Simulation summary

IK<sub>2</sub>N<sub>3</sub> [#127] | r2SCAN (remark: without LO-TO splitting) | top zone-centre optical mode: 2195 cm⁻¹
ordered YZn<sub>2</sub>Al<sub>0.5</sub>Ga<sub>1.5</sub> [#21] | PBEsol (remark: without LO-TO splitting) | top zone-centre optical mode: 300 cm⁻¹
Pb<sub>3</sub>S<sub>2</sub>Se<sub>3</sub>Sn<sub>2</sub> [#160], -1.5% biaxial strain in the (11-20) plane, other dimensions held | PBEsol (remark: without LO-TO splitting) | top zone-centre optical mode: 228 cm⁻¹
potassium tin zinc telluride K<sub>2</sub>SnZn<sub>2</sub>Te<sub>4</sub> [#12] | HSE06 (remark: without LO-TO splitting) | top zone-centre optical mode: 196 cm⁻¹
MgTe (magnesium telluride) [#166], -0.5% biaxial strain in the (0001) plane | rev-vdW-DF2 (remark: without LO-TO splitting) | top zone-centre optical mode: 254 cm⁻¹
BeSe (beryllium selenide) [#136], +2% uniaxial strain along [001], other dimensions held | r2SCAN (remark: without LO-TO splitting) | top zone-centre optical mode: 551 cm⁻¹ [measured: BeSe (F-43m): highest zone-centre phonon = 501 cm⁻¹ (film, Raman scattering)]
CdSe<sub>4</sub>SiTl<sub>2</sub> [#121] | PET-OMat-S (machine-learned potential) (remark: without LO-TO splitting) | top zone-centre optical mode: 385 cm⁻¹
Zr2TiSSe5 [Cm], at 0.5 GPa | rVV10 (remark: without LO-TO splitting) | top zone-centre optical mode: 299 cm⁻¹
2H-SnS2 [P-3m1], -0.8% biaxial strain in the (10-10) plane | LDA (remark: without LO-TO splitting) | top zone-centre optical mode: 339 cm⁻¹ [measured: unstrained SnS2 (P-3m1): highest zone-centre phonon = 339 cm⁻¹ (single crystal, room-temperature far-infrared reflectivity)]
Al2SnTe [I-42d] | PBEsol (remark: without LO-TO splitting) | top zone-centre optical mode: 334 cm⁻¹
ordered LiIn<sub>0.5</sub>Ga<sub>0.5</sub>Te<sub>2</sub> [#82], at 8 GPa | SevenNet-0+D3(BJ) (machine-learned potential) (remark: doubtful: it relaxed to a cell whose proportions differ from the given one's by over 8%; without LO-TO splitting) | top zone-centre optical mode: 478 cm⁻¹
calcium magnesium bismuth iodide CaMgBiI [#166] | PET-OMat-S+D3(BJ) (machine-learned potential) (remark: without LO-TO splitting) | top zone-centre optical mode: 247 cm⁻¹
CdAs2 [Pna21] | r2SCAN (remark: without LO-TO splitting) | top zone-centre optical mode: 262 cm⁻¹
platinum palladium nickel silicide PtPdNi<sub>2</sub>Si<sub>2</sub> [#156] | PBEsol (remark: without LO-TO splitting) | top zone-centre optical mode: 385 cm⁻¹
NbIrCo2 [P4/mmm], +0.8% biaxial strain in the (110) plane | r2SCAN (remark: without LO-TO splitting) | top zone-centre optical mode: 233 cm⁻¹
zinc ruthenium arsenide ZnRuAs [#129] | MACE-MPA-0 (machine-learned potential) (remark: without LO-TO splitting) | top zone-centre optical mode: 213 cm⁻¹
SrRuHgH6 [R3m] | PBE0 (remark: without LO-TO splitting) | top zone-centre optical mode: 1889 cm⁻¹
aluminum tungsten oxide Al<sub>2</sub>WO<sub>6</sub> [#162], -2.4% biaxial strain in the (0001) plane | r2SCAN (remark: without LO-TO splitting) | top zone-centre optical mode: 910 cm⁻¹
Ta-Pt compound TaPt<sub>2</sub> [#63], -0.75% uniaxial strain along [100] | PBEsol (remark: without LO-TO splitting) | top zone-centre optical mode: 183 cm⁻¹
AgInO<sub>5</sub>S [#15] | PBEsol (remark: without LO-TO splitting) | top zone-centre optical mode: 1063 cm⁻¹
Pd-Ni-Sn compound PdNiSn [#129] | PBEsol (remark: without LO-TO splitting) | top zone-centre optical mode: 241 cm⁻¹
Au2KPSe4 [#23] | BEEF-vdW (remark: without LO-TO splitting) | top zone-centre optical mode: 394 cm⁻¹
MgNb2Ni3 [P4/mmm], -0.8% biaxial strain in the (001) plane | PET-OMAD-S (machine-learned potential) (remark: without LO-TO splitting) | top zone-centre optical mode: 285 cm⁻¹
ordered K<sub>0.5</sub>Na<sub>0.5</sub>AlSi [#99] | MACE-MPA-0 (machine-learned potential) (remark: without LO-TO splitting) | top zone-centre optical mode: 308 cm⁻¹